Y3NS3 [Pnma] by DFT-r2SCAN → specific isochoric heat capacity cv at T = 298 K 0.410 J g⁻¹ K⁻¹
magnesium tetrachloroaluminate [C2/c] by r²SCAN+rVV10 → vibrational free energy at 50 K 40 meV per atom, vibrational free energy at 100 K 35 meV per atom, vibrational free energy at 200 K 16 meV per atom, vibrational free energy at 298 K -12 meV per atom, vibrational free energy at 600 K -141 meV per atom, vibrational free energy at 1000 K -369 meV per atom
ZnMgSe2 [P3m1] by r²SCAN+rVV10 → shortest Zn–Se bond length 2.45 angstrom, shortest Mg–Se bond length 2.52 angstrom
Cu3TeS3Cl [R3m] by DFT-r2SCAN → average volume per atom 20.0 Å³/atom; vs observed: volume = 20.25 Å³/atom (diffraction)
CaSrS2 [R-3m], hole carriers by r²SCAN+SOC → Seebeck coefficient α for a doping density of 1e+18/cm³ at 900 K 721 μV K⁻¹, Seebeck coefficient α for a doping density of 1e+19/cm³ at 900 K 523 μV K⁻¹, Seebeck coefficient α for a doping density of 1e+20/cm³ at 900 K 329 μV K⁻¹, Seebeck coefficient α for a doping density of 1e+21/cm³ at 900 K 157 μV K⁻¹
MoLiO2 [R-3m] by r²SCAN+U → phonon cut-off frequency ν_max 642 cm-1, centroid of the phonon DOS 343 cm-1, Debye characteristic temperature from the first moment of the phonon spectrum 657 K, largest gap in the vibrational density of states (VDOS) 14 cm-1, zero-point energy (ZPE) 63.7 meV per atom, specific isochoric heat capacity cv at T = 298 K 0.579 J g⁻¹ K⁻¹
MnBaPF [P4/nmm] by DFT-r2SCAN → single-axis rms displacement u_rms (Ba, 0 K) 0.038 angstrom, single-axis rms displacement u_rms (Mn, 0 K) 0.045 angstrom, single-axis rms displacement u_rms (P, 0 K) 0.051 angstrom, single-axis rms displacement u_rms (F, 0 K) 0.064 angstrom
In3GaN4 [Cm] by DFT-r2SCAN → single-axis rms displacement u_rms (In, 0 K) 0.034 angstrom, single-axis rms displacement u_rms (Ga, 0 K) 0.037 angstrom, single-axis rms displacement u_rms (N, 0 K) 0.052 angstrom
GaCdSm [P-62m], conduction-band electrons by r²SCAN+SOC (remark: The undoped crystal's own electrons and holes change the coefficient by 10 μV/K or more up to 10²¹ per cm³ at 300 K, up to 10²¹ at 600 K and up to 10²¹ at 900 K, and the second set's often at heavier doping and lower temperature too. Those values hang on the overlap, and on giving electrons and holes the same relaxation time. r2SCAN can close a real gap. In the DFT code and without spin-orbit coupling, HSE06 gives these bands no gap) → Seebeck coefficient α for a doping density of 1e+18/cm³ at room temperature -17 μV K⁻¹, Seebeck coefficient α for a doping density of 1e+19/cm³ at room temperature -17 μV K⁻¹, Seebeck coefficient α for a doping density of 1e+20/cm³ at room temperature -15 μV K⁻¹, Seebeck coefficient α for a doping density of 1e+21/cm³ at room temperature -17 μV K⁻¹
Gd3NCl6 [P-1] by r²SCAN and HSE06 → position of the strongest infrared absorption band 517 cm-1, band strength A of the most intense IR absorption 755 km/mol, total infrared absorption intensity 4081 km/mol, highest polar longitudinal optical phonon frequency 566 cm-1
NbSnScO6 [P42nm] by DFT-r2SCAN → maximum longitudinal piezoelectric coefficient e33* 0.58 C/m2, largest longitudinal piezoelectric modulus d 2.2 pC/N, highest shear-mode piezoelectric charge coefficient 4.3 pC/N, abs(dh) 2.5 pC/N, maximum longitudinal g coefficient 8.9 mV m/N, (k_t²)_max 0.4 %
Bi2K8Se [Immm] by r²SCAN+rVV10 → u_rms(Se) along a at 298 K 0.257 angstrom, RMS atomic displacement (Se, b axis, 298 K) 0.154 angstrom, square root of the c-axis mean-square displacement (MSD) of Se at 298 K 0.161 angstrom
Ga2MgTe4 [I-4] by r²SCAN and r²SCAN+rVV10 (remark: signs depend on the cell's orientation) → Pockels coefficient r41 -5.10 pm/V, Pockels coefficient r63 -4.74 pm/V, Pockels coefficient r13 1.44 pm/V, Pockels coefficient r51 1.28 pm/V
PSe [P21/c], at 300 K by r²SCAN+rVV10 → κL along a 0.34 W/m·K, phonon thermal conductivity along b 1.6 W/m·K, κL along c 0.30 W/m·K
BeCsF3 [Pnma] by DFT-r2SCAN → energy above the hull (EAH) 0.0 meV per atom, atomization energy per atom 4.81 eV atom⁻¹, density 3.62 g/cm³
nickel trialuminide [Pnma], Al 2p, reference: aluminium, in space group 225 by DFT-r2SCAN → core-electron binding energy (CEBE) measured from the Fermi level 72.48 eV, core-level shift -0.22 eV, core-level shift in the initial-state approximation -0.37 eV, screening contribution to the core-level shift 0.15 eV